{"formula": "orthorhombic IrSi(110) surface", "case": "t_film = 5.6 Å", "xc": "DFT-LDA", "work function Φ [eV]": 4.91, "lab value": "IrSi (Pnma): work function 5.08 eV (photoemission in UHV)"}